Compound & Symmetry & Functional & Result & observed \\
\hline
orthorhombic La4310 & Cmce & vdW-DF2 & a-axis lattice constant 5.491 angstrom; lattice parameter b 29.404 angstrom; cell parameter along the c axis 5.622 angstrom & a = 5.413, b = 27.96, c = 5.462 Å (diffraction, on the paper's own axes) \\
wurtzite CdSe & P63mc & PET-OMat (a learned potential that was trained on PBE), at its own relaxed structure and not DFT's & atomic volume 29.9 Å³ per atom & volume 28.05 Å³/atom (diffraction) \\
rock-salt CaO & Fm-3m & RPBE & highest phonon frequency as q → 0 including the nonanalytic term 522 1/cm; zone-centre longitudinal optic mode frequency 522 1/cm & zone-centre LO phonon 577 cm⁻¹ \\
cubic strontium fluoride & Fm$\bar{3}$m & vdW-DF2 & elastic stiffness c33 115 GPa; elastic stiffness c44 28.2 GPa; elastic stiffness c66 28.2 GPa & C44 31.28 GPa (fluorite, single crystal, 300 K, ultrasonic) \\